Simulation summary

Compound	Symmetry	Case	Functional	Remark	Result	expt.
zinc blende AlN with Lu on 16.7% of the cation sites	-	stress-free, one quasi-random Al40Lu8N48 cell	DFT (PBEsol)	not checked against measurements	unit-cell parameter a 4.493 Å	-
polar orthorhombic (Pca21) HfO2 with Gd on 6.25% of the cation sites and Ta on 6.25% of the cation sites	-	stress-free, one quasi-random Hf28Gd2Ta2O64 cell	DFT (PBEsol)	not checked against measurements	unit-cell parameter a 5.240 Å; b-axis lattice constant 5.036 Å; lattice constant c 5.058 Å	-
Gd,Ge-codoped polar orthorhombic (Pca2_1) ZrO2 with Gd on 6.25% and Ge on 3.12% of the cation sites and compensating vacancies on 1.56% of the O sites	-	zero stress, one Zr29Gd2GeO63 special quasirandom structure (SQS)	r2SCAN+rVV10	not checked against measurements	unit-cell parameter a 5.273 Å; b-axis lattice constant 5.086 Å; lattice constant c 5.113 Å	-
tetragonal Pt5AlP	P4/mmm	-	r2SCAN meta-GGA	-	a-axis lattice constant 3.915 Å; lattice parameter c 6.830 Å	a = 3.898, c = 6.806 Å (tetragonal 1-5-1 layered structure, 300 K, synchrotron powder XRD)
Li-In co-doped wurtzite ZnO with 8.33% Li and 8.33% In on the cation sites	-	zero stress, one Zn40Li4In4O48 special quasirandom structure (SQS)	DFT (PBEsol)	not checked against measurements	unit-cell parameter a 3.260 Å; lattice constant c 5.196 Å	-
L12 MgAg3	Pm-3m	-	RPBE	-	a-axis lattice constant 4.2201 Å	a = 4.109 Å (diffraction)
zincblende GaN with 50% Lu cation substitution	-	zero stress, one Ga24Lu24N48 special quasirandom structure (SQS)	r2SCAN meta-GGA	not checked against measurements	unit-cell parameter a 4.803 Å	-
beryllium-doped wurtzite ZnO (25% of cation sites)	-	film orientation (0001), -3% biaxial strain, Zn36Be12O48 simulation cell, one quasi-random structure	DFT (PBEsol)	not checked against measurements	unit-cell parameter a 2.999 Å; lattice constant c 5.145 Å	-
B-Y co-doped wurtzite AlN with 16.7% B and 16.7% Y on the cation sites	-	zero stress, one Al32B8Y8N48 special quasirandom structure (SQS)	DFT-LDA	not checked against measurements	unit-cell parameter a 3.195 Å; lattice constant c 4.827 Å	-
polar orthorhombic ZrO2 containing Si on 6.25% of cation sites and uncompensated V_O on 1.56% of O sites	-	zero stress, one Zr30Si2O63 special quasirandom structure (SQS)	DFT-LDA	not checked against measurements	unit-cell parameter a 5.219 Å; b-axis lattice constant 4.999 Å; lattice constant c 4.998 Å	-
wurtzite GaN with Er on 50% of the cation sites	-	stress-free, one quasi-random Ga24Er24N48 cell	DFT (PBEsol)	not checked against measurements	unit-cell parameter a 3.518 Å; lattice constant c 5.230 Å	-
polar Pca2₁ phase of HfO2 with 18.8 cat.% Y and compensating vacancies on 4.69% of O sites	-	zero stress, one Hf26Y6O61 special quasirandom structure (SQS)	DFT (PBEsol)	the polar phase is strongly distorted	unit-cell parameter a 5.199 Å; b-axis lattice constant 5.092 Å; lattice constant c 5.116 Å	-